Calculated properties

NiF3 [Pm-3m], on the lattice of TiF3 by optB88-vdW -> mean Fermi velocity 1.618 10⁵ m/s, spin polarisation near the Fermi level -76.10 %
ThNF [R-3m], +1.5% biaxial strain in the (0001) plane by DD-RSH-CAM -> calculated band gap 4.3 eV; vs lab value: unstrained ThNF (R-3m): band gap = 3.0 eV (approximate experimental value)
Sc6Bi2PS3 [C2/m] by r²SCAN -> density of states within about 0.4 eV of the Fermi level 0.423 states/eV per atom
Ti5CrSe6 [P-31m] by MACE-MPA-0 (machine-learned potential) -> elastic Debye temperature 384.7 K
Ti2ZrVGe2 [P-4m2], -1% biaxial strain in the (001) plane by LDA -> volume 16 Å³ per atom
NaLiHg2I6 [Cm] by r²SCAN -> formation energy -0.9 eV per atom
CSi4 [I-4m2] by LDA -> density of states within about 0.2 eV of the Fermi level 0.100 states/eV per atom
CoN [F-43m], -1.5% uniaxial strain along [110] by r²SCAN -> density of states within about 0.2 eV of the Fermi level 0.715 states/eV per atom, mean Fermi velocity 4.972 10⁵ m/s, energy relative to the unstrained cell 1.017 meV/atom, uniaxial stress, positive in tension -2.447 GPa
SnGeTe4 [P-42c] by PET-OMat-S (machine-learned potential) -> formation energy -0.1 eV per atom
K2NiF4-type Ba2ZrO4, +6.75% shear strain between [110] and [001] by GGA-PBEsol -> lowest optical phonon at the zone centre (negative if imaginary) 76.76 cm⁻¹
AlSiTe3 [C2/m] by LDA -> calculated band gap 1.1 eV
VRh2Ga [Fm-3m] by rSCAN -> density of states within about 0.2 eV of the Fermi level 1.029 states/eV per atom, mean Fermi velocity 1.879 10⁵ m/s, spin polarisation near the Fermi level 85.21 %, largest spin moment on one atom 1.551 μB
W3Ti [P4/mmm] by r²SCAN -> bulk modulus 260 GPa
TiAlO3 [R-3] by LDA (remark: doubtful: it includes the strain energy of another functional's geometry) -> formation energy -3.3 eV per atom
PdNiSn4 [P4/mmm] by mBEEF -> volume 21 Å³ per atom
Ta3TiN2 [P3m1] by HSE06 -> density of states within about 0.2 eV of the Fermi level 0.341 states/eV per atom
La2Co4Sb3As [Amm2] by r²SCAN -> volume 20 Å³ per atom
ZnHg3S2Se2 [C2] by r2SCAN+D3(BJ) -> formation energy -0.4 eV per atom
Ta2ZrN3 [Ima2] by r²SCAN -> formation energy -1.5 eV per atom
Cu3Au-type Au3Li by HSE06 -> calculated band gap 0.0 eV
SrLaAu2P2 [P-3m1], -1.2% uniaxial strain along [11-20] by HSE06 -> volume 23 Å³ per atom
In3Al2Sb5 [R3m] by r²SCAN -> density 5.094 g/cm³, mean distance to the nearest neighbour 2.745 Å, lattice constant a 4.526 Å, lattice constant c 55.51 Å, mean distance from the Sb site to its 4 nearest neighbours 2.774 Å
CoWF6 [R-3] by LDA -> magnetic moment 0.1 μB per atom
orthorhombic CsPbBr3 [Pnma], +0.8% uniaxial strain along [001] by r²SCAN -> volume 39 Å³ per atom; vs lab value: unstrained CsPbBr3 (Pnma): volume = 39.83 Å³/atom (diffraction)
VCrC [P3m1], on the lattice of HfCrC by HSE12 -> density of states within about 0.2 eV of the Fermi level 0.604 states/eV per atom, mean Fermi velocity 3.561 10⁵ m/s
Ag2ScBO4 [I-4] by HSE06 -> calculated smallest direct gap 2.937 eV
TeSe2 [C2] by HSE06+D3 -> lattice constant a 8.036 Å, lattice constant b 4.381 Å, lattice constant c 5.206 Å, density 5.176 g/cm³, mean distance to the nearest neighbour 2.441 Å, β of the conventional cell 91.42 °
KH2SI [Pmma] by r²SCAN (remark: without LO-TO splitting) -> highest zone-center phonon 2554 cm⁻¹
Lu4O4HF3 [Pm] by HSE06 -> volume 12 Å³ per atom
WOBr3 [C2/m] by vdW-DF-cx -> calculated band gap 0.0 eV
AgCuAl6 [P4/mmm] by LDA -> calculated band gap 0.0 eV
NaHgBiBr3Cl3 [P1] by SOGGA -> mean electronic relative permittivity 3.607, long-wavelength refractive index (mean over directions) 1.899